First-principles data

CdHgO2 (space group P4/mmm), +0.75% uniaxial strain along [100] by PBE -> mean atomic volume 14.2 Å³/atom; vs expt.: unstrained CdHgO2 (C2/m): volume = 15.04 Å³/atom (diffraction)
ordered GaP0.5As0.5 (space group Ima2) by GFN1-xTB (tight binding) -> mean atomic volume 23.2 Å³/atom
Ba2MgIrO6 (space group Fm-3m) by LAK -> max. atomic spin moment ms 1.659 Bohr magnetons
Ta3VO10 (space group Amm2), -1.6% biaxial strain in the (001) plane by PET-OMAD-S (machine-learned potential) -> E_strain 4.452 meV per atom, average of the two in-plane principal stresses (tension taken as positive) -2.764 GPa
ordered Hf0.25Zr0.5Ti0.25O2 (space group Pmm2), at 2.5 GPa by SevenNet-l3i5+D3(BJ) (machine-learned potential) -> mean atomic volume 10.8 Å³/atom
CrMnTe2 (space group Pmma), from an orthorhombic Pmc2_1 starting model by PBE -> N(E) within ~0.2 eV of EF 0.580 states/eV per atom, spin polarization around the Fermi energy 7.83 %, max. atomic spin moment ms 3.853 Bohr magnetons, ΔE relative to Pmma 0.000 meV per atom
alpha-quartz GeO2 by LDA -> G_Hill 19.81 GPa, modulus of elasticity (Hill average) 52.17 GPa, elastic constant C11 61.12 GPa, elastic constant C12 34.39 GPa, elastic constant C13 31.53 GPa; vs expt.: C11 = 64 GPa (single crystal, Brillouin scattering), C12 = 25.1 GPa (single crystal, Brillouin scattering), C13 = 32 GPa (single crystal, Brillouin scattering); GeO2 (amorphous): Young's modulus = 43 GPa; GeO2 (rutile, P42/mnm): shear modulus = 150.9 GPa (293 K, Hill average of single-crystal elastic constants, ultrasonic pulse)
ordered Mg0.375Zn0.625Se (space group Pm) by PBEsol -> theoretical Eg^dir 1.641 eV
CsTiBr3 (space group P63/mmc), +1% uniaxial strain along [1-100] by revPBE -> net magnetic moment μ 0.30 μB per atom
Sb2CO5 (space group Imm2), at 4.5 GPa by PBE+D3(BJ) -> average electron effective mass 0.58 m0
Sn2Si6C7Ge (space group P3m1), +0.8% biaxial strain in the (0001) plane by PET-MAD-S 1.6 (machine-learned potential) -> mean atomic volume 12.9 Å³/atom
FeCoB2 (space group P21/m), +3% uniaxial deformation along [001] by PBEsol -> mean atomic volume 7.8 Å³/atom
WVTe4, free-standing 2D crystal by r²SCAN+rVV10 -> N(E) within ~0.2 eV of EF 0.425 states/eV per atom
ordered AgTa0.5Nb0.5O3 (space group R3), +1% (0001) biaxial strain by rev-vdW-DF2 -> mean atomic volume 12.4 Å³/atom
SnMoS2Se2 (space group P-6m2) by r²SCAN (remark: doubtful: so small a gap may close between the k-points) -> theoretical band gap Eg 0.09 eV
MgZn4O5 (space group I-4m2) by r²SCAN -> lattice constant a 3.228 Å, lattice parameter c 22.75 Å, volumetric mass density 5.127 g/cm^3, mean distance to the closest neighbouring atom 1.972 Å
ordered Ba0.5Sr0.5HfO3 (space group Pmm2), +1% (100) biaxial strain by PBE -> theoretical Eg^dir 3.962 eV
ordered AlP0.5As0.5 (space group P3m1), -4.5% (11-20) biaxial strain by PBEsol (remark: doubtful) -> total (electronic + ionic) dielectric constant 11.3
BAs (space group P63mc), on the lattice of BP by PBEsol -> lowest optical phonon frequency at Γ (imaginary shown as negative) 116.9 1/cm
SnPbSi (space group P3m1) by PET-OMAD-S (machine-learned potential) (remark: without LO-TO splitting) -> highest optical phonon frequency at Γ 401 1/cm
VMoS2Se2 (space group P-6m2) by PBE -> net magnetic moment μ 0.14 μB per atom
Sn4Ge2HfSiO16 (space group Fmmm), +3.6% shear, axes [001] and [010] by r²SCAN -> average electron effective mass 0.27 m0
ordered W0.5Mo0.5Co (space group Cmmm), in the TaMoCo2 lattice by PBE -> net magnetic moment μ 0.00 μB per atom
tetragonal ZrOS (space group P4/nmm), -3% uniaxial deformation along [110] by PET-OMAD-S (machine-learned potential) (remark: without LO-TO splitting) -> highest optical phonon frequency at Γ 611 1/cm
Pt3Pd4NiSi8 (space group Pm), at 9 GPa by PBE -> N(E) within ~0.4 eV of EF 0.247 states/eV per atom
Cd2ZnS2Se (space group Imm2), -3.6% uniaxial deformation along [010] by PET-MAD-S 1.6+D3(BJ) (machine-learned potential) -> E_strain 5.569 meV per atom, uniaxial tensile stress (negative in compression) -2.097 GPa
ordered Cs0.25K0.75Cl (space group Pm-3m), -1.6% (001) biaxial strain by CHGNet 0.3.0 (machine-learned potential) -> E_strain 2.166 meV per atom, average of the two in-plane principal stresses (tension taken as positive) -0.619 GPa
Ba2ScTaO6 (space group Fm-3m) by MACE-MPA-0 (machine-learned potential) -> formation enthalpy -3.34 eV atom⁻¹
SrCaFeBiO6 (space group F-43m) by PBEsol (remark: not the ground state) -> N(E) within ~0.2 eV of EF 0.299 states/eV per atom, spin polarization around the Fermi energy -83.06 %, max. atomic spin moment ms 2.432 Bohr magnetons
Cu2GaScO4 (space group P-3m1) by vdW-DF-cx -> lowest optical phonon frequency at Γ (imaginary shown as negative) 41.82 1/cm
CrP (space group P63/mmc), started as wurtzite by PBE (remark: doubtful: it includes the strain energy of another functional's geometry) -> ΔE relative to Pnma 475.8 meV per atom
MnFeAu2 (space group Pmmm), in the MnFePt2 lattice by PBEsol -> net magnetic moment μ 0.00 μB per atom